First-principles data

At the revPBE0 level, LiIrSe2 (R-3m) (-3% biaxial strain in the (11-20) plane) shows a theoretical minimum direct band gap of 2.422 eV.
At the hybrid DFT (HSE06) level, ordered CdSi1.5Ge0.5O5 (P-1) shows a theoretical minimum direct band gap of 4.987 eV.
At the r²SCANh level, Mg2HgO3 (P42/mmc) shows a theoretical minimum direct band gap of 1.684 eV.
At the hybrid DFT (HSE06) level, Li2MgH4 (I4/mmm) shows a theoretical minimum direct band gap of 5.220 eV.
At the TPSSh level, ordered Mg0.4Zn0.6Se0.8Te0.2 (Imm2) (2 GPa) shows a theoretical minimum direct band gap of 2.278 eV.
According to r²SCAN+SOC, hexagonal Ga2S3 (P6_1) (+2% equibiaxial strain in (0001)) has a theoretical minimum direct band gap of 2.281 eV. In the lab, unstrained Ga2S3 (Cc) shows a band gap of 2.8 eV.
According to PBE0, CsCl2 (C2/m) (on the lattice of CsBr2) has a theoretical minimum direct band gap of 5.003 eV.
At the DD-RSH-CAM level, Al2S3 (C2/m) (-3% biaxial strain in the (001) plane) shows a theoretical minimum direct band gap of 4.217 eV. In experiments on unstrained Al2S3 (P61), the band gap is 4.1 eV.
At the GW (G₀W₀@HSE06) level, CGe2Si5 (I-42m) (+0.75% shear strain between [110] and [001]) shows a theoretical minimum direct band gap of 1.000 eV.
At the HSE12s level, LiNbO3-type ZnGeO3 (R3c) (+1.8% [1-100]/[11-20] shear strain) shows a theoretical minimum direct band gap of 4.147 eV.
At the evGW@r²SCAN level, Al7InN5AsP2 (Pm) (uniaxially strained by +2% along [010], zero transverse strain) shows a theoretical minimum direct band gap of 0.966 eV.
According to rev-vdW-DF2, LaBa2O3F (P4/nmm) has a theoretical minimum direct band gap of 2.492 eV.
At the vdW-DF-cx level, Li3N (Pm-3m) (uniaxially strained by +2% along [001], zero transverse strain) shows a theoretical minimum direct band gap of 1.423 eV.
At the DD-RSH-CAM level, ordered CsAcSe0.5S1.5 (Pm) shows a theoretical minimum direct band gap of 4.262 eV.
At the hybrid DFT (HSE06) level, TiO2-B (+1.5% [001]/[010] shear strain) shows a theoretical minimum direct band gap of 4.582 eV. In the lab, unstrained TiO2 (anatase, I41/amd) shows a smallest direct gap of 3.98 eV (experiment quoted from earlier work).
According to DFT (r2SCAN), Ca2P2O7 (C2/m) has a theoretical minimum direct band gap of 6.222 eV.
According to DFT (PBEsol), scheelite-type WBaO4 (+1.2% [110]/[001] shear strain) has a theoretical minimum direct band gap of 4.749 eV.
At the hybrid DFT (HSE06) level, ordered CsLi2P0.5Sb0.5 (Pmm2) shows a theoretical minimum direct band gap of 1.240 eV.
According to MS2, BSiPN4 (R3) has a theoretical minimum direct band gap of 5.160 eV.
According to hybrid DFT (HSE06), ordered In0.2Al0.8N (R-3m) (12 GPa) has a theoretical minimum direct band gap of 5.019 eV. In the lab, In0.2Al0.8N (alloy, P63mc) shows a band gap of 4.44 eV (film, in the basal plane, 300 K, spectroscopic ellipsometry).
According to HSE06+D3(BJ), As4Se4Br3Cl (Cm) has a theoretical minimum direct band gap of 1.711 eV.
At the DFT (r2SCAN) level, GaAsO4 (Cmmm) (in the unit cell of AlAsO4) (remark: doubtful: two programs disagree under PBEsol) shows a theoretical minimum direct band gap of 2.247 eV.
According to HISS, Mn2Sr2OTe2F2 (I4/mmm) (in the unit cell of Sr2Mn2OSe2F2) has a theoretical minimum direct band gap of 3.024 eV and a maximum local spin moment of 4.248 μ_B.
According to DFT (PBEsol), ZrCu4S4 (I-42m) (+0.8% equibiaxial strain in (110)) has a theoretical minimum direct band gap of 1.583 eV.
At the hybrid DFT (HSE06) level, CuPt-ordered GaAlAs2 (R3m) (+1.5% biaxial strain in the (0001) plane) shows a theoretical minimum direct band gap of 1.405 eV.
At the LC-ωPBE level, Cd6S4SeTe (P3m1) shows a theoretical minimum direct band gap of 5.273 eV.
At the DD-r²SCANH level, Rb2AgAsF6 (Fm-3m) (on the lattice of Rb2NaAsF6) shows a theoretical minimum direct band gap of 6.416 eV.
According to DFT (LDA), ordered Sn0.5Ge0.5Se0.5Te0.5 (R3m) (+1.5% equibiaxial strain in (0001)) has a theoretical minimum direct band gap of 0.473 eV.
According to hybrid DFT (HSE06), ordered In0.6Ga0.2Al0.2Sb (R3m) (+1.5% [0001]/[1-100] shear strain) has a theoretical minimum direct band gap of 0.329 eV, an E_strain of 0.545 meV atom⁻¹ and a shear stress τ of 0.356 GPa.
According to HISS+SOC, ordered Mg0.2Hg0.8Se0.8Te0.2 (I-4m2) has a theoretical minimum direct band gap of 0.381 eV.
According to hybrid DFT (HSE06), Sn2BaI6 (R-3m) has a theoretical minimum direct band gap of 2.561 eV.
At the DD-r²SCANH level, ordered ZnS0.25Se0.75 (P-43m) shows a theoretical minimum direct band gap of 2.870 eV.